crystal  symmetry  case  method  remark  result  lab value
Co4In3Sn2Sb  P3m1  -  r²SCAN  -  density of states within about 0.2 eV of the Fermi energy 0.792 states/eV per atom  -
Fe2Pd2Ni3 intermetallic  C2/m  under biaxial strain of +0.8% in the (001) plane  PET-OMat-S (machine-learned potential)  -  strain energy 1.817 meV per atom; mean in-plane stress σ∥ (positive = tensile) 2.974 GPa  -
RhIn3 intermetallic  P42/mnm  at 6 GPa  r²SCAN  -  volume per atom 21.0 Å3/atom  -
zirconium indium nitride Zr2InN  P63/mmc  -  AM05  doubtful: it includes the strain energy of another functional's geometry  E_f -1.28 eV atom⁻¹  -
TaMoNiAl intermetallic  F-43m  -  vdW-DF-C09  -  density of states within about 0.2 eV of the Fermi energy 0.480 states/eV per atom; average Fermi velocity 2.388 10⁵ m/s; G_VRH 77.48 GPa; E_VRH 207.0 GPa; elastic constant C11 301.6 GPa; elastic constant C12 164.1 GPa  -
Ag9Au  Pmmm  -  PET-MAD-S 1.6 (machine-learned potential)  -  B0 88 GPa  -
Sr4SO3  P-43m  -  HSE  doubtful: it includes the strain energy of another functional's geometry  E_f -2.40 eV atom⁻¹  -
La4PtSeS2  Imma  ordering with Imma symmetry, 46% of pairs unlike  PET-MAD-S 1.6 (machine-learned potential)  -  ΔE vs. P2/m order 0.429 meV per atom  -
Ca4SbBr5  C2/m  -  r²SCAN  -  volume per atom 33.6 Å3/atom  -
yttrium copper germanide Y2CuGe6  Amm2  ε_[010] = -2%, uniaxial  r²SCAN  -  unit-cell edge length a 4.113 Å; cell length b 3.924 Å; cell length c 21.42 Å; crystal density 6.506 g/cm^3; average nearest-neighbor distance 2.538 Å; min. Ge–1NN distance 2.312 Å  Y2CuGe6 (Amm2): a = 4.107, b = 3.995, c = 20.937 Å (polycrystal, powder X-ray diffraction, on the paper's own axes)
La2Pd intermetallic  Pnma  -  PET-OMat-S (machine-learned potential)  -  G_VRH 8.03 GPa; E_VRH 22.62 GPa; νH 0.409; longitudinal sound speed in the polycrystalline material 2.685 km s⁻¹; isotropic aggregate VS 1.055 km s⁻¹; Debye temperature ΘD from the average sound velocity 115.2 K  -
MnPd2  Cmcm  on the lattice of MnFe2  r²SCAN  -  density of states within about 0.2 eV of the Fermi energy 1.017 states/eV per atom; spin polarisation of the electronic states near the Fermi level 44.76 %; largest local spin magnetic moment μ_spin 3.205 Bohr magnetons  unstrained MnPd2 (orthorhombic, Pnma): ordered moment = 4 μB (powder, for Mn, sample with 32 at% Mn, neutron diffraction)
lanthanum iron iridium silicide LaFeIrSi2  F222  I-4m2 atomic arrangement  OFR2  -  density of states within about 0.4 eV of the Fermi energy 0.540 states/eV per atom  -
hexagonal tantalum disilicide  -  ε_[11-20] = +1%, uniaxial  AM05  -  theoretical Eg 0.00 eV  unstrained TaSi2 (P6422): band gap = 0 eV (a metal, no gap)
sodium silver tantalum nitride NaAgTa2N4  C2  C2 atomic arrangement  GGA-PBEsol  doubtful: it relaxed to a cell whose proportions differ from the given one's by over 8%  E_f -0.70 eV atom⁻¹  -
Li2ZnTi3O8  P213  +0.8% biaxial strain in the (001) plane  GGA-PBEsol  -  lowest Γ-point phonon frequency excluding acoustic modes (imaginary reported as negative) 90.67 cm-1; relative permittivity εr (electronic contribution, averaged over directions) 4.984; long-wavelength refractive index n∞ averaged over polarisation directions 2.233  -